First-principles data

## 2H-SiC (P63mc), +1.5% biaxial strain in the (0001) plane
PBEsol results
remark: without LO-TO splitting
highest Γ-point phonon frequency: 814 1/cm
experimental value: unstrained SiC (3C (zinc blende), F-43m): highest zone-centre phonon 797.5 cm⁻¹ (292 K, FTIR reflectance)